{"formula": "CaCl2", "case": "sheet, +3% uniaxial strain in its plane, at right angles to a shortest lattice vector, other dimensions held", "xc": "HSE06@PBE", "computed Eg (direct) [eV]": 7.629}
{"formula": "HfGeSi4N8", "sg": "Pm", "case": "+1.5% uniaxial strain along [010]", "xc": "HSE06@PBE", "computed VBM–CBM gap [eV]": 4.12}
{"formula": "orthorhombic tridymite (SiO2)", "sg": "C222_1", "case": "-1.6% biaxial strain in the (100) plane", "xc": "DFT (PBEsol)", "lattice parameter a [Å]": 4.960, "b-axis lattice constant [Å]": 8.733, "unit cell dimension c [Å]": 8.185, "theoretical density [g/cm^3]": 2.251, "average nearest-neighbor distance [Å]": 1.613, "minimum first-shell distance around Si [Å]": 1.607, "experimental value": "SiO2 (C2221): a = 5.034, b = 8.755, c = 8.212 Å (diffraction, on the paper's own axes); unstrained SiO2 (α-tridymite, C2221): density = 2.26 g/cm³ (natural mineral)"}
{"formula": "cristobalite-type BPO4", "sg": "I-4", "xc": "SevenNet-0+D3(BJ) (machine-learned potential)", "atomic volume [Å³ per atom]": 10.6, "experimental value": "volume = 10.38 Å³/atom (diffraction)"}
{"formula": "InGaAlAs3", "sg": "P3m1", "xc": "PET-MAD-S 1.6+D3(BJ) (machine-learned potential)", "compression modulus [GPa]": 64}
{"formula": "Ni3Al5", "sg": "P4/mmm", "case": "+2% biaxial strain in the (001) plane, other dimensions held", "xc": "DFT (PBEsol)", "remark": "doubtful: the k-mesh, or the interpolation on it, may be too coarse", "D(E) averaged from about 0.2 eV below to about 0.2 eV above EF [states/eV per atom]": 0.319}
{"formula": "ordered Mg0.5Zn0.5O", "sg": "Pmn2_1", "case": "+0.8% biaxial strain in the (001) plane", "xc": "DFT (PBE)", "remark": "without LO-TO splitting", "maximum zone-center phonon frequency (no LO-TO splitting) [1/cm]": 525}
{"formula": "W2Mo", "sg": "Fmmm", "case": "+0.75% uniaxial strain along [010]", "xc": "PET-MAD-S 1.6 (machine-learned potential)", "E_strain [meV per atom]": 0.834, "uniaxial stress (tension positive) [GPa]": 2.232}
{"formula": "BaLi2", "sg": "P6/mmm", "xc": "PET-OMat-S (machine-learned potential)", "formation energy [eV/atom]": 0.06}
{"formula": "TaTiSi2", "sg": "Cmmm", "xc": "DFT (r2SCAN)", "remark": "doubtful: it includes the strain energy of another functional's geometry", "formation energy [eV/atom]": -0.37}
{"formula": "SrPbNb2O6", "sg": "P4/mmm", "case": "+2% uniaxial strain along [001], other dimensions held", "xc": "PET-MAD-S 1.6 (machine-learned potential)", "E_strain [meV per atom]": 5.407, "uniaxial stress (tension positive) [GPa]": 6.292}
{"formula": "TiSn2S3Se3", "sg": "P3m1", "case": "-1.5% biaxial strain in the (0001) plane", "xc": "PBE+D3(BJ)", "remark": "doubtful: the gap is so narrow that the bands may be crossed or inverted", "computed Eg (direct) [eV]": 0.261}
{"formula": "ordered InP0.6As0.4", "sg": "R3m", "xc": "GFN1-xTB (tight binding)", "compression modulus [GPa]": 61}
{"formula": "Mg2CdZn2O5", "sg": "R3m", "case": "-3% uniaxial strain along [0001]", "xc": "DFT (r2SCAN)", "average strain perpendicular to the loading direction [%]": 0.918}
{"formula": "marcasite-type OsP2", "xc": "DFT (PBE)", "me* [m_0]": 0.81}
{"formula": "sphalerite ZnTe", "case": "-1% biaxial strain in the (111) plane", "xc": "GW (G₀W₀@PBE)", "computed Eg (direct) [eV]": 1.995, "experimental value": "unstrained ZnTe (F-43m): band gap = 2.2 eV (approximate)"}